PrB₆ (Pm-3m, cubic) / DFT (PBE) / volume: 10.2 Å³ per atom [expt.: volume = 10.00 Å³/atom (diffraction)]
chalcocyanite (CuSO₄) / optB88-vdW / spin moment of Cu: 0.57 μB [expt.: ordered moment = 0.83 μB (for Cu, 4.2 K)]
Cr₂HgSe₄ (Fd-3m, cubic) / LAK / calculated band gap: 0.26 eV [expt.: band gap = 0.3 eV (20 K, ARPES)]
Re₂Cd₂O₇ (Fd-3m, cubic) / r2SCAN+rVV10 / spin moment of Re: 0.90 μB
cubic Laves phase Al₂Sc / optB86b-vdW / lattice constant a: 7.553 Å [expt.: a = 7.58 Å (Cu2Mg type)]
tolbachite (CuCl₂) (C2/m, monoclinic) / DFT (PBEsol) / lattice constant a: 6.932 Å / lattice constant b: 3.258 Å / lattice constant c: 6.997 Å / cell angle β: 122.20 degrees [expt.: a = 6.799, b = 3.294, c = 6.772 Å (monoclinic layered, 2.55 K, neutron powder diffraction, on the paper's own axes)]
CoFe2O4 (Imma) / DFT (PBEsol) / isotropic shear modulus: 57.6 GPa / isotropic Young's modulus: 156 GPa / isotropic Poisson's ratio: 0.358 [expt.: CoFe2O4 (Fd-3m): Poisson's ratio = 0.307 (polycrystal, 95% dense, ultrasonic longitudinal and transverse speeds)]
CrBr3 (R-3) / r2SCAN+D4 (remark: the highest of several in any direction; with HSE06's ε∞) / LO phonon at Γ: 313 cm⁻¹
2-MnP₄ / HSE06+D3 / net magnetic moment: 0.00 μB per atom
NbF₅ (C2/m, monoclinic) / SCAN / lattice constant a: 9.488 Å / lattice constant b: 14.319 Å / lattice constant c: 4.971 Å / cell angle β: 98.13 degrees [expt.: a = 9.486, b = 14.297, c = 4.989 Å (single crystal, 100 K, single-crystal XRD, on the paper's own axes)]
EuB₆ (Pm-3m, cubic) / rVV10 / net magnetic moment: 0.97 μB per atom [expt.: net moment = 1 μB/atom]
double perovskite TaAlCa₂O₆ / revPBE (remark: of the electrons alone, at long wavelengths) / refractive index: 2.07 / birefringence: 0.0158
ZnTmCsTe₃ (Cmcm, orthorhombic) / DFT-LDA / lattice constant a: 4.257 Å / lattice constant b: 16.357 Å / lattice constant c: 11.253 Å [expt.: a = 4.347, b = 16.712, c = 11.516 Å (153 K, diffraction, on the paper's own axes)]
InKS₂ (C2/c, monoclinic), r2SCAN+rVV10 optimized structure / DD-r2SCANH with spin-orbit coupling / calculated band gap: 4.16 eV
sursassite (Mn₂Al₃Si₃O₁₄H₃) / SCAN (remark: in its own antiferromagnetic order) / net magnetic moment: 0.00 μB per atom
L10 PtFe / BLYP / spin moment of Fe: 3.00 μB / spin moment of Pt: 0.38 μB [expt.: ordered moment = 2.8 μB (for Fe, by neutron diffraction, on a bulk sample)]
KTaO3 (Pm-3m), on the r2SCAN structure / HSE06, changed by as much as spin-orbit coupling changes the semilocal one / calculated band gap: 3.43 eV [expt.: band gap = 3.5 eV (n-type)]
ε-TeI₄ / PBE0 / formation energy: -0.12 eV per atom [expt.: TeI4 (phase not stated): formation enthalpy = -41.1 kJ/mol (average from literature data)]
scheelite-type WSrO₄ / vdW-DF2 / volume: 15.7 Å³ per atom
delta-CsPbI3 (Pnma) / MS2 / lattice constant a: 10.645 Å / lattice constant b: 4.820 Å / lattice constant c: 17.988 Å [expt.: a = 10.434, b = 4.79, c = 17.761 Å (293 K, diffraction, on the paper's own axes)]
Fe₂Ge₃ (P-4c2, tetragonal) / vdW-DF2 / volume: 15.6 Å³ per atom
pyrite FeS2 (Pa-3) / optB86b-vdW / elastic constant C33: 417 GPa / elastic constant C44: 116 GPa / elastic constant C66: 116 GPa [expt.: C44 = 114 GPa (pyrite, single crystal, 298 K)]
VHoO₄ (I4₁/amd, tetragonal) / DFT (PBEsol) / isotropic shear modulus: 53.4 GPa / isotropic Young's modulus: 143 GPa / isotropic Poisson's ratio: 0.336 / elastic constant C11: 262 GPa / elastic constant C12: 53.3 GPa / elastic constant C13: 90.5 GPa [expt.: C11 = 246.4 GPa]
Be (P6₃/mmc, hexagonal) / r2SCAN+D3 / lattice constant a: 2.239 Å / lattice constant c: 3.541 Å [expt.: a = 2.286, c = 3.583 Å (hcp, 291 K)]